Relaxed structures from a DFT study of Cu on Al's site in AlSb (F-43m)

They can include metastable forms and reference structures, such as a clean host or a free molecule. Learned potentials proposed many of the starting structures, and made any amorphous part.

A periodic cell (Al26CuSb27, charge +2, net moment 2 μB), relaxed in DD-RSH-CAM:
54
Lattice="9.2372 0 -9.2372 0 9.2372 -9.2372 9.2372 9.2372 0" pbc="T T T"
Al 12.261 12.283 -18.429
Sb 13.854 13.846 -16.954
Sb 10.713 10.679 -16.94
Sb 16.95 16.908 -16.93
Al 12.294 9.286 -15.389
Al 9.247 12.299 -15.408
Sb 13.849 10.783 -13.867
Sb 10.778 13.835 -13.874
Sb 16.924 13.841 -13.857
Sb 13.85 16.92 -13.863
Sb 10.786 7.691 -13.838
Sb 7.697 10.777 -13.841
Al 12.304 6.15 -12.3
Al 9.223 9.24 -12.306
Al 15.386 9.264 -12.35
Al 12.307 12.324 -12.317
Al 15.389 15.394 -12.316
Sb 10.766 4.578 -10.771
Sb 7.682 7.675 -10.772
Sb 13.862 7.688 -10.802
Sb 16.952 10.684 -10.802
Sb 4.594 10.774 -10.765
Sb 10.775 10.759 -10.779
Sb 7.696 13.841 -10.793
Sb 13.845 13.845 -10.776
Sb 10.73 16.902 -10.815
Cu 9.234 0.02 -9.254
Al 15.425 12.284 -9.264
Al 9.225 6.149 -9.243
Al 3.053 6.182 -9.22
Al 6.136 9.245 -9.241
Al 12.318 9.235 -9.248
Al 9.229 12.321 -9.246
Sb 7.695 4.58 -7.707
Sb 4.593 7.698 -7.69
Sb 10.774 7.671 -7.716
Sb 7.687 10.761 -7.711
Sb 13.854 10.768 -7.718
Sb 10.764 13.843 -7.703
Al 6.17 0.046 -6.167
Al 6.143 6.155 -6.186
Al 12.311 6.157 -6.173
Al 9.232 9.237 -6.182
Al 6.154 12.329 -6.173
Al 12.318 12.323 -6.178
Al 0.03 6.165 -6.141
Sb 7.676 7.681 -4.654
Sb 4.608 4.607 -4.627
Sb 10.763 10.773 -4.65
Al 3.052 0.042 -3.083
Al 6.134 3.088 -3.071
Al 9.202 6.152 -3.123
Al 9.229 12.298 -3.08
Al 6.164 6.173 -0.032

A periodic cell (Al26CuSb27, charge +2), relaxed in DD-RSH-CAM:
54
Lattice="9.2372 0 -9.2372 0 9.2372 -9.2372 9.2372 9.2372 0" pbc="T T T"
Sb 10.761 10.642 -16.929
Sb 13.84 13.836 -16.939
Sb 16.899 16.952 -16.915
Al 9.273 6.199 -15.397
Al 12.33 9.235 -15.375
Al 9.24 12.274 -15.416
Sb 13.845 10.803 -13.866
Sb 10.773 13.841 -13.863
Sb 16.922 13.843 -13.864
Sb 13.848 16.885 -13.862
Sb 10.786 7.696 -13.827
Sb 7.697 10.777 -13.834
Al 6.172 6.163 -12.301
Al 9.232 9.234 -12.307
Al 12.293 12.317 -12.308
Sb 10.759 4.58 -10.766
Sb 7.7 7.691 -10.769
Sb 13.822 7.686 -10.795
Sb 16.899 10.651 -10.833
Sb 4.625 10.772 -10.774
Sb 10.764 10.774 -10.774
Sb 13.854 13.837 -10.788
Sb 7.692 13.863 -10.778
Sb 10.776 16.953 -10.83
Cu 9.228 0.034 -9.251
Al 15.387 6.191 -9.272
Al 12.298 9.229 -9.25
Al 9.228 6.143 -9.243
Al 3.064 6.205 -9.208
Al 6.157 9.232 -9.241
Al 3.044 12.269 -9.237
Al 9.226 12.325 -9.248
Al 15.414 12.273 -9.22
Sb 7.709 4.579 -7.709
Sb 4.632 7.696 -7.69
Sb 10.761 7.687 -7.715
Sb 7.694 10.774 -7.715
Sb 13.826 10.765 -7.709
Sb 10.762 13.863 -7.715
Al 6.149 6.124 -6.179
Al 12.293 6.157 -6.182
Al 9.223 9.229 -6.184
Al 6.165 12.318 -6.183
Al 12.307 12.339 -6.174
Al 6.133 0.06 -6.134
Sb 7.673 7.685 -4.665
Sb 10.765 10.77 -4.661
Sb 4.608 4.605 -4.626
Al 3.095 0.061 -3.112
Al 6.15 3.099 -3.078
Al 3.066 6.125 -3.077
Al 9.194 6.185 -3.101
Al 6.107 9.209 -3.135
Al 9.249 12.28 -3.073
